Simulation summary

## Cd5SeTe4 (Imm2), (100) surface plane, 9.1 Å film
PBEsol+D3 results
remark: doubtful: it includes the strain energy of another functional's geometry
E_surf: 0.43 J/m²

## Sn2WMo2S10 (Cm), freestanding sheet, 2 layers
HSE06+D3 results
theoretical bandgap energy: 0.81 eV

## PbFCl-type DyOCl
DFT-HSE06 results
theoretical bandgap energy: 5.14 eV
experimental value: optical gap 5.72 eV (tetragonal PbFCl-type, powder, diffuse reflectance spectroscopy)

## HfTa2NbN4 (P3m1)
HISS results
near-Fermi-level density of states (DOS, window half-width ≈ 0.4 eV): 0.178 states/eV per atom

## Cu2SnS3 (Cc), S-site I (site 3 of 3), 1 in 18
DFT-r2SCAN results
max. atomic spin moment ms: 0.133 μB

## Rh2NiInB (P4/mmm)
HSE03 results
remark: doubtful: the average over energy may be far from the value at the Fermi level itself, and can even change the other way
near-Fermi-level density of states (DOS, window half-width ≈ 0.4 eV): 0.190 states/eV per atom

## Ba3Sc2Bi4 (C2/m), (010) surface plane, 4.9 Å film
DFT-HSE06 results
theoretical bandgap energy: 1.31 eV

## Sc5GeTe4 (I4/m), (100) surface plane, 18.2 Å film
DFT-HSE06 results
near-Fermi-level density of states (DOS, window half-width ≈ 0.2 eV): 0.375 states/eV per atom

## ZrPt6Ag (P4/mmm)
WC results
remark: doubtful: it includes the strain energy of another functional's geometry
heat of formation: -0.56 eV atom⁻¹

## Mg2InN (P6_3/mmc), (11-20) surface plane, 4.8 Å film
DFT-r2SCAN results
theoretical bandgap energy: 0.00 eV

## La2Pd6B (P-3m1), (0001) surface plane, 21.2 Å film
r2SCAN+SOC results
near-Fermi-level density of states (DOS, window half-width ≈ 0.2 eV): 0.337 states/eV per atom

## Ta2WSe2Te4 (P3m1), Se-site As (site 1 of 2), 1 in 8
r2SCAN+rVV10 results
remark: doubtful: the cells may differ in a second way, such as a distortion that only some of them made, so their differences needn't come from the stated change
near-Fermi-level density of states (DOS, window half-width ≈ 0.4 eV): 0.543 states/eV per atom

## RuCo2Rh3Al6 (Pmm2)
DFT-r2SCAN results
crystal density: 7.573 g/cm^3
mean nearest-neighbour distance: 2.512 Å
unit-cell parameter a: 2.940 Å
lattice parameter b: 5.846 Å
unit-cell parameter c: 8.798 Å
mean interatomic distance between rhodium and its 14 nearest neighbouring atoms: 2.725 Å

## Mg2TiGa (P4/mmm), Ti-site Ta, 1 in 8
DFT-r2SCAN results
unit-cell parameter a: 4.052 Å
unit-cell parameter c: 4.324 Å
average nearest-neighbor distance at the 12-coordinate dopant site: 2.923 Å
change in cell volume per atom: -0.221 %

## CdHgSe2 (Cm), (010) surface plane, 6.5 Å film
rev-vdW-DF2 results
CBM depth below vacuum: 4.40 eV

## In4Sb2Te9 (C2/m)
PBEsol+D3(BJ) results
remark: doubtful: it includes the strain energy of another functional's geometry
enthalpy of mixing ΔH_mix from the P-3m1 end members Sb2Te3 and In2Te3: -19.00 meV per atom

## Mo3S5Se (P3m1), neutral Mo-on-S antisite (site 3 of 5), 36-atom cell, from the pure elements
r2SCAN+rVV10 results
formation energy: 5.19 eV

## Cu2SnBr6, freestanding sheet
DFT (LDA) results
VBM depth below vacuum: 6.20 eV

## SnSiC2 (R3m), Bi substituting for Sn, 1 in 7
DFT-r2SCAN results
substitution energy: 2.15 eV

## Mo2P3As (Cm), (010) surface plane, 4.7 Å film
BEEF-vdW results
workfunction: 4.57 eV

## RhIn2 (I4/mcm), neutral In-on-Rh antisite, 24-atom cell
r2SCAN+SOC results
near-Fermi-level density of states (DOS, window half-width ≈ 0.4 eV): 0.463 states/eV per atom

## W6Ag (C2/m)
EAM (force field) results
bulk modulus B: 247 GPa

## Mo4Co3 (P6/mmm)
PET-OMat-S (machine-learned potential) results
G_VRH: 129.2 GPa
E_VRH: 328.7 GPa
second-order elastic constant C11: 421.2 GPa
second-order elastic constant C12: 164.4 GPa
second-order elastic constant C13: 107.7 GPa
second-order elastic constant C33: 573.6 GPa

## Ca3Al3Si2TaO14 (P321), neutral O vacancy (next to 1 Al and 1 Si), 46-atom cell, from the pure elements
DFT-PBEsol results
formation energy: 5.79 eV

## BaScAu (P4/nmm), (100) surface plane, 7.2 Å film
HSE12s+SOC results
near-Fermi-level density of states (DOS, window half-width ≈ 0.2 eV): 0.966 states/eV per atom

## Al2AsSb (I-42d), Pb substituting for Al, 1 in 20
LAK results
remark: doubtful: a missing or small moment may come from starting with too little spin, or none
theoretical energy of the lowest unoccupied state relative to the highest occupied state: 0.000 eV

## In4Al2N5As (Cm), neutral N vacancy (next to 4 In), 36-atom cell, from the pure elements
DFT-PBEsol results
formation energy: 1.41 eV

## MgSn2Sb2 (Cmc2_1), (100) surface plane, 7.1 Å film
DFT-HSE06 results
theoretical bandgap energy: 0.00 eV

## Zr2VCN2 (P3m1), neutral C vacancy, 24-atom cell
DFT-r2SCAN results
remark: doubtful: the cells may be in different spin or electronic states, so their differences needn't come from the stated change
near-Fermi-level density of states (DOS, window half-width ≈ 0.4 eV): 0.315 states/eV per atom

## Y2TeSe (P4mm), neutral Se vacancy, 32-atom cell, from the pure elements
DFT-PBEsol results
formation energy: 4.01 eV

## TiRh2 (Cmmm), (010) surface, 11.8 Å film
DFT-r2SCAN results
E_surf: 2.58 J/m²

## Zr6MoRh (I4/mmm), (100) surface plane, 9.3 Å film
PET-OMAD-S (machine-learned potential) results
E_surf: 1.56 J/m²